{"compound": "tungstenite (WS2)", "space_group": "P63/mmc, #194", "system": "two-dimensional structure, 3-layer", "measured": "WS2 (R3m): ionisation energy 5.74 eV (film, 1 layer)", "method": "LAK", "E_vac − E_VBM [eV]": 5.41}
{"compound": "In2Al3GaAs6", "space_group": "C2", "method": "DFT-PBEsol", "cell volume per atom [Å³/atom]": 24.5}
{"compound": "monoclinic Ga3As2PO12", "space_group": "C2, #5", "method": "DFT-PBEsol", "cell volume per atom [Å³/atom]": 13.6}
{"compound": "tetragonal LiSc intermetallic", "space_group": "P4/mmm, #123", "method": "AM05", "cell volume per atom [Å³/atom]": 21.5}
{"compound": "NbO", "space_group": "Pm-3m", "system": "(110) surface, 13.8 Å film", "method": "DFT-PBE", "DOS near E_F (about ±0.2 eV) [states/eV per atom]": 0.557}
{"compound": "rock-salt SnTe", "space_group": "Fm-3m, #225", "system": "neutral fluorine interstitial defect, Te-rich limit, 32-atom supercell", "method": "DFT-PBEsol", "remark": "doubtful", "defect formation enthalpy ΔH_f [eV]": -2.55}
{"compound": "AlN", "space_group": "Fm-3m", "system": "(110) surface, 7.2 Å film", "measured": "bulk AlN (P63mc): band gap 6.1 eV", "method": "DFT-PBEsol", "calculated band gap [eV]": 0.77}
{"compound": "L10 NiZn", "space_group": "P4/mmm, #123", "system": "neutral nickel monovacancy, 32-site supercell", "method": "DFT-PBE", "average displacement of first-nearest-neighbor atoms away from the defect site [Å]": -0.018, "largest displacement of a host atom [Å]": 0.056}